Task: estimate the PET-OMAD-S (machine-learned potential) result for wurtzite magnesium monoxide (P6₃mc, No. 186) (under an applied pressure of 4.5 GPa).
Answer: atomic volume 10.8 A^3/atom
As measured, MgO (Fm-3m) at ambient pressure has a volume of 9.33 Å³/atom (diffraction).

Q: What does PET-OMat-S (machine-learned potential) give for monoclinic HfO2 (P21/c) (+2% biaxial strain in the (001) plane)?
A: The atomic volume is 11.9 A^3/atom.
When unstrained HfO2 (P21/c) is measured, the volume is 11.53 Å³/atom (diffraction).

Task: estimate the PBE result for PdFe₃ (C2/m, No. 12) (remark: not the ground state).
Answer: atomic volume 12.5 A^3/atom
In experiments on PdFe3 (Pm-3m), the volume is 13.91 Å³/atom (diffraction).

Q: What does PBEsol give for In₂SbCl (R3̄m, No. 166) (under an applied pressure of 2 GPa)?
A: The atomic volume is 26.9 A^3/atom.

Q: What does rigid-ion Morse (force field) give for Mg₃Zn₄O₇ (Imm2, No. 44)?
A: The atomic volume is 11.9 A^3/atom.

Q: What does PBE give for tetragonal barium iron arsenide (remark: doubtful)?
A: The atomic volume is 19.8 A^3/atom.
Experiment gives BaFe2As2 (I4/mmm) a volume of 20.43 Å³/atom (293 K, diffraction).

Q: What does TPSS give for HfZrN2F2 (P-4m2)?
A: The atomic volume is 11.5 A^3/atom.

Q: What does PET-OMAD-S (machine-learned potential) give for ordered Cd₀.₅Hg₀.₅S (P3m1, No. 156) ((101̄0) biaxial strain, ε = -3.6%)?
A: The atomic volume is 24.2 A^3/atom.